DFT results

Task: estimate the r2SCAN meta-GGA result for Na2H2ClF3 [Pm] (remark: doubtful).
Answer: hole effective mass (harmonic mean over directions) 1.815 m₀

Q: What does DFT (PBEsol) give for Ta₄Pd₃Pt₃ [Cmmm, orthorhombic]?
A: The aggregate compressional wave velocity V_P is 4.598 km s⁻¹, the polycrystalline shear wave velocity is 2.347 km s⁻¹ and the elastic Debye temperature θ_D is 312.9 K.

Q: What does rVV10 give for TlVF₆ [R3̄m, rhombohedral] (remark: doubtful)?
A: The average electron effective mass is 2.51 m₀.

Q: What does PBEsol+D3(BJ) give for Ga4Te3Se [Pm] (+4.5% shear strain between [100] and [010])?
A: The energy relative to the unstrained structure is 5.182 meV/atom and the shear stress σ_s is 1.375 GPa.

Q: What does rSCAN give for hcp Ru [P63/mmc] (+1.5% uniaxial strain along [11-20])?
A: The computed band gap is 0.0 eV.
Experimentally, unstrained Ru (P63/mmc) has a band gap of 0 eV (a metal, no gap).

Q: What does SevenNet-0 (machine-learned potential) give for Ba₂LaTaO₆ [C2/m, monoclinic]?
A: The heat of formation is -3.1 eV/atom.

Q: What does DFT (PBEsol) give for KHfF₅ [Immm, orthorhombic] (remark: doubtful)?
A: The average electron effective mass is 2.40 m₀.

Task: estimate the DD-PBE0 result for BaFCl [P4/nmm, tetragonal].
Answer: computed band gap 8.2 eV